DFT results

Ba3LaH8 in #221 was studied in PBE0, where its volume per atom equals 19.0 A^3/atom. Within r²SCAN, DyNbO4 in #88 is found to have a volume per atom of 12.3 A^3/atom. Within r²SCAN, Rh7Pt2 in P-31m is found to have a volume per atom of 14.1 A^3/atom. Y4MnGa12 in #229 was studied in r²SCAN, where its volume per atom equals 18.6 A^3/atom. Fe3Pt4Al in #47 was studied in r²SCAN, where its volume per atom equals 14.0 A^3/atom. Sr5Ti5O13 in #2 was studied in r²SCAN, where its volume per atom equals 13.1 A^3/atom. Within r²SCAN, La2RhSi3 in #191 is found to have a volume per atom of 21.7 A^3/atom. Within r²SCAN, ThBi in #221 is found to have a volume per atom of 30.9 A^3/atom. Within r²SCAN, h-MnScO3 is found to have a volume per atom of 10.9 A^3/atom. Within r²SCAN, CoRu7 in #187 (spin-unpolarized) is found to have a volume per atom of 13.1 A^3/atom. Within r²SCAN, Ba2SrWO6 in #225 is found to have a volume per atom of 16.0 A^3/atom. Within r²SCAN, Tm3CuSi3 in #12 is found to have a volume per atom of 19.0 A^3/atom. In the lab, MgV2O4 (Fd-3m) shows a volume of 10.66 Å³/atom (diffraction). cubic spinel MgV2O4 was studied in r²SCAN, where its volume per atom equals 10.6 A^3/atom. Within r²SCAN, Y3CoO6 in #36 is found to have a volume per atom of 13.2 A^3/atom. Within r²SCAN, Sr3GeBr2 in #12 is found to have a volume per atom of 34.5 A^3/atom. Tl2MoF6 in P-3m1 was studied in r²SCAN+U, where its volume per atom equals 16.7 A^3/atom.